Benchmark for Li2Sr3 (P42/mnm)

### Volume
| source | value | notes |
|---|---|---|
| r2SCAN meta-GGA | 42.54 Å³/atom | calculated |
| experiment | 39.63 Å³/atom | diffraction |
| experiment | 42.21 Å³/atom | 293 K, diffraction |